Calculated properties

| Crystal | Space group | Case | Functional | Remark | Result | experiment |
|---|---|---|---|---|---|---|
| Bi1 S1 Te1 | No. 12 | - | PBEsol | - | lattice constant a 15.14 angstrom; length of lattice vector b 4.244 angstrom; lattice constant c 5.666 angstrom; crystal density 6.769 g/cm3; ⟨d_NN⟩ 2.727 angstrom; angle between the a and c axes of the conventional cell 96.36 ° | - |
| Ag1 Bi1 F4 | No. 141 | (001) biaxial strain, ε = +2.4% | HSE06 | - | lattice constant a 5.906 angstrom; lattice constant c 10.97 angstrom; crystal density 6.821 g/cm3; ⟨d_NN⟩ 2.429 angstrom; shortest F nearest-neighbour distance 2.392 angstrom; distance from F to its farthest first-shell neighbor 2.953 angstrom | - |
| Nb1 Ta2 W5 | No. 115 | - | r2SCAN | - | lattice constant a 4.534 angstrom; lattice constant c 6.426 angstrom; crystal density 17.27 g/cm3; ⟨d_NN⟩ 2.774 angstrom | - |
| Ba2 H2 S1 | No. 164 | pressurized to 6 GPa | r2SCAN | - | lattice constant a 4.311 angstrom; lattice constant c 7.065 angstrom; crystal density 4.509 g/cm3; ⟨d_NN⟩ 2.686 angstrom; shortest Ba nearest-neighbour distance 2.588 angstrom; distance from Ba to its farthest first-shell neighbor 2.632 angstrom | - |
| Mo1 S6 Ti1 W1 | No. 156 | - | r2SCAN+D3(BJ) | - | lattice constant a 3.217 angstrom; lattice constant c 18.25 angstrom; crystal density 5.281 g/cm3; ⟨d_NN⟩ 2.408 angstrom | - |
| As1 Ga6 N2 P3 | No. 156 | (0001) biaxial strain, ε = +1% | r2SCAN | - | lattice constant a 3.700 angstrom; lattice constant c 18.06 angstrom; crystal density 4.764 g/cm3; ⟨d_NN⟩ 2.173 angstrom; shortest N nearest-neighbour distance 1.943 angstrom; distance from N to its farthest first-shell neighbor 2.199 angstrom | - |
| layered hexagonal MgMoN2 | - | +2% strain applied along the [0001] axis | r2SCAN | - | lattice constant a 2.904 angstrom; lattice constant c 10.73 angstrom; crystal density 6.282 g/cm3; ⟨d_NN⟩ 2.137 angstrom; shortest Mg nearest-neighbour distance 2.169 angstrom; distance from Mg to its farthest first-shell neighbor 2.169 angstrom | unstrained MgMoN2 (P63/mmc): a = 2.911, c = 10.55 Å (298 K, diffraction) |
| B1 Br2 K1 O3 Zn2 | No. 155 | - | r2SCAN | - | lattice constant a 4.967 angstrom; lattice constant c 28.36 angstrom; crystal density 3.194 g/cm3; ⟨d_NN⟩ 1.942 angstrom; average distance between Zn and its 3 nearest neighbours 1.947 angstrom | a = 4.962, c = 28.199 Å (293 K, X-ray diffraction) |
| Al1 Ta1 Ti1 W1 | No. 99 | - | r2SCAN | - | lattice constant a 3.281 angstrom; lattice constant c 6.102 angstrom; crystal density 11.11 g/cm3; ⟨d_NN⟩ 2.758 angstrom | - |
| Ag2 Cu3 Ta1 | No. 99 | pressurized to 8 GPa | r2SCAN | - | lattice constant a 2.770 angstrom; lattice constant c 10.78 angstrom; crystal density 11.79 g/cm3; ⟨d_NN⟩ 2.577 angstrom; shortest Ag nearest-neighbour distance 2.650 angstrom; distance from Ag to its farthest first-shell neighbor 3.203 angstrom | - |
| Li2CaMgBr4Cl2 | P1 | - | r2SCAN | - | lattice constant a 6.694 angstrom; length of lattice vector b 6.803 angstrom; lattice constant c 7.328 angstrom; crystal density 3.143 g/cm3; ⟨d_NN⟩ 2.555 angstrom; shortest Ca nearest-neighbour distance 2.704 angstrom | - |
| 2H β-CuCNS | - | - | r2SCAN | - | lattice constant a 3.789 angstrom; lattice constant c 10.91 angstrom; crystal density 2.977 g/cm3; ⟨d_NN⟩ 1.469 angstrom | a = 3.856, c = 10.97 Å (β, 2H, single crystal, X-ray diffraction); CuCNS (phase not stated): density 2843 kg/m³, or 2.843 g/cm³ (298 K) |
| Ca1 La2 N1 Sb1 | No. 123 | - | r2SCAN | - | lattice constant a 5.065 angstrom; lattice constant c 4.914 angstrom; crystal density 5.975 g/cm3; ⟨d_NN⟩ 2.701 angstrom | - |
| In2 Sn1 Te1 | No. 122 | - | r2SCAN | - | lattice constant a 6.608 angstrom; lattice constant c 13.40 angstrom; crystal density 5.404 g/cm3; ⟨d_NN⟩ 2.837 angstrom | - |
| Mg1 S2 Se3 Zn4 | No. 160 | - | r2SCAN | - | lattice constant a 3.967 angstrom; lattice constant c 48.63 angstrom; crystal density 4.411 g/cm3; ⟨d_NN⟩ 2.399 angstrom | - |
| Zr6C2N | P-31m | - | r2SCAN | - | lattice constant a 5.734 angstrom; lattice constant c 5.387 angstrom; crystal density 6.337 g/cm3; ⟨d_NN⟩ 2.289 angstrom | - |
| Ca3Ag2Ga | P4/mmm | - | PBEsol | - | lattice constant a 3.578 angstrom; lattice constant c 11.21 angstrom; crystal density 4.692 g/cm3; ⟨d_NN⟩ 3.143 angstrom | - |
| S1 Se3 Ti2 | No. 6 | -3% strain applied along the [100] axis | rVV10 | - | lattice constant a 5.840 angstrom; length of lattice vector b 3.556 angstrom; lattice constant c 6.158 angstrom; crystal density 4.736 g/cm3; ⟨d_NN⟩ 2.508 angstrom; shortest Se nearest-neighbour distance 2.569 angstrom | - |
| Ba2HfOS3 | Immm | - | r2SCAN | - | lattice constant a 4.142 angstrom; length of lattice vector b 5.037 angstrom; lattice constant c 16.27 angstrom; crystal density 5.530 g/cm3; ⟨d_NN⟩ 2.595 angstrom | - |
| Br3 Hg2 I1 | No. 8 | pressurized to 2 GPa | HSE06+D3 | - | lattice constant a 6.996 angstrom; length of lattice vector b 4.330 angstrom; lattice constant c 12.31 angstrom; crystal density 6.838 g/cm3; ⟨d_NN⟩ 2.527 angstrom; shortest Hg nearest-neighbour distance 2.493 angstrom | - |
| beta-ZrSi | - | - | r2SCAN | - | lattice constant a 3.773 angstrom; length of lattice vector b 9.945 angstrom; lattice constant c 3.756 angstrom; crystal density 5.622 g/cm3; ⟨d_NN⟩ 2.591 angstrom | a = 3.752, b = 9.9, c = 3.749 Å (powder, Debye-Scherrer X-ray diffraction, on the paper's own axes); ZrSi (phase not stated): density 5.56 g/cm³ (X-ray) |
| As1 Bi1 Se1 | No. 12 | pressurized to 0.5 GPa | r2SCAN+D3(BJ) | - | lattice constant a 5.726 angstrom; length of lattice vector b 5.650 angstrom; lattice constant c 10.06 angstrom; crystal density 7.407 g/cm3; ⟨d_NN⟩ 2.675 angstrom; shortest As nearest-neighbour distance 2.452 angstrom | - |
| Hg1 Mo1 O4 | No. 15 | - | r2SCAN | doubtful: two programs disagree under PBEsol | lattice constant a 11.28 angstrom | a = 11.282, b = 6.055, c = 5.154 Å (structure determination, on the paper's own axes) |
| Ba1 Sb1 Sc1 | No. 129 | - | PBEsol | - | lattice constant a 4.612 angstrom; lattice constant c 8.962 angstrom; crystal density 5.297 g/cm3; ⟨d_NN⟩ 3.147 angstrom; average distance between Sc and its 8 nearest neighbours 3.120 angstrom | - |